Simulation summary

[PBEsol] intermetallic CrZn3 (space group I4/mmm), collinear AFM, moments changing sign from one (001) plane to the next: net magnetic moment μ = 0.00 μ_B/atom
[SOGGA] tantalum tungsten molybdenum selenide Ta2WMoSe8 (space group P-6m2), [11-20] axis strained uniaxially by -1.6%: mean density of states in a window of roughly ±0.4 eV centred on EF = 0.366 states/eV per atom
[r²SCAN] intermetallic SrCaAu2Pb2 (space group P-3m1): mean density of states in a window of roughly ±0.2 eV centred on EF = 0.284 states/eV per atom
[HSE06] potassium indium bromide K3In2Br5 (space group I4/mmm): calculated Eg (direct) = 2.413 eV
[rVV10] C18H12N2O2 (space group P-1): lowest Γ-point phonon frequency excluding acoustic modes (imaginary reported as negative) = 39.94 cm⁻¹
[GW (G0W0@r²SCAN)] C12H10Cl2ZnN2O4 (space group P-1): calculated E_gap = 5.16 eV
[r²SCAN+rVV10] iron silicide FeSi2 (space group I4/mmm): mean density of states in a window of roughly ±0.2 eV centred on EF = 0.350 states/eV per atom, mean carrier speed at the Fermi energy = 5.783 10⁵ m/s, near-EF spin polarization = 51.95 %, maximum site-projected spin moment = 1.909 μB, energy relative to the Cmce phase = 291.9 meV atom⁻¹
[HSE06] intermetallic MgLaAu2Zn2 (space group C2/m): cell volume per atom = 20.8 Å3/atom
[PET-OMAD-S (machine-learned potential)] Ag2Bi2ZrO4Se2 (space group I4/mmm), under biaxial strain of +1.5% in the (001) plane: strain energy = 5.595 meV atom⁻¹, half-trace of the in-plane stress tensor (compression negative) = 3.648 GPa
[TASK] rubidium cesium rhodium fluoride Rb2CsRhF6 (space group Fm-3m) (remark: doubtful): CBM effective mass = 2.12 m0
[PET-OMat-S (machine-learned potential)] ZrMoN2 (space group P-6): single-crystal elastic constant C44 = 137.0 GPa, isotropic Poisson ratio (VRH) = 0.288, longitudinal sound speed in the polycrystalline material = 7.575 km s⁻¹, polycrystalline transverse sound velocity = 4.130 km s⁻¹, elastic Debye temperature θD = 601.9 K
[LDA] CdO (space group Fm-3m), +2.25% uniaxial strain along [001], other dimensions held (remark: without LO-TO splitting): highest phonon wavenumber at q = 0 (without LO–TO splitting) = 270 cm⁻¹ [experiment: unstrained CdO (rocksalt, Fm-3m): highest zone-centre phonon 262 cm⁻¹ (infrared measurements)]